First-principles data

- tetragonal Ba3Sc2Cu2O5S2 (space group #139), Cd_Cu defect, 1 in 4: optB86b-vdW (remark: doubtful: the moment doesn't fit the electron count, so bands are partly filled on this k-mesh) computed maximum gap around the Fermi energy 1.281 eV, computed electronic gap between occupied and empty levels 0.000 eV; vs experimental value: undoped Ba3Sc2Cu2O5S2 (I4/mmm): band gap 3.27 eV (powder, diffuse reflectance)
- monoclinic ordered Ga0.25Al0.75As (space group #8): DSH computed maximum gap around the Fermi energy 2.172 eV, computed electronic gap between occupied and empty levels 2.172 eV; vs experimental value: Ga0.25Al0.75As (alloy, F-43m): band gap 2.0 eV (300 K, indirect, Schottky barrier photoresponse)
- orthorhombic CaMg2Ti2O7 (space group #44), neutral Ti_i defect, 24-atom cell: r²SCAN+rVV10 (remark: doubtful: the moment doesn't fit the electron count, so bands are partly filled on this k-mesh) computed maximum gap around the Fermi energy 2.421 eV, computed electronic gap between occupied and empty levels 0.000 eV
- monoclinic PbCd4S3Se2 (space group #12): DFT-HSE06 (remark: doubtful: the k-points may have missed a band edge, or a crossing of bands) computed maximum gap around the Fermi energy 1.135 eV, computed electronic gap between occupied and empty levels 1.135 eV
- rhombohedral CsLaSTe (space group #160), neutral v_Cs defect, 28-atom cell: DFT-HSE06 computed maximum gap around the Fermi energy 2.413 eV, computed electronic gap between occupied and empty levels 0.000 eV
- monoclinic ordered PtS0.5SeTe0.5 (space group #4), P_Se defect (next to 2 Pt and 1 Te), 12.5% P: r²SCAN+rVV10 (remark: doubtful: the moment doesn't fit the electron count, so bands are partly filled on this k-mesh) computed maximum gap around the Fermi energy 0.698 eV, computed electronic gap between occupied and empty levels 0.000 eV
- tialite (Al2TiO5), Sb_Ti defect, 1 in 6: DD-RSH-CAM computed maximum gap around the Fermi energy 4.288 eV, computed electronic gap between occupied and empty levels 2.200 eV, total spin moment m_s of the cell 1 Bohr magnetons, maximum site-projected spin moment 0.186 Bohr magnetons
- rhombohedral Zn3Al2Te6 (space group #146): DFT-HSE06 computed maximum gap around the Fermi energy 2.433 eV, computed electronic gap between occupied and empty levels 2.433 eV